hexagonal InTi2B2 [P-6m2, no. 187]; r2SCAN; V/N 12.9 Å³/atom
Nb3Os [Fm-3m]; r2SCAN; V/N 16.7 Å³/atom [lab value: Nb3Os (Pm-3n): volume 16.79 Å³/atom (diffraction)]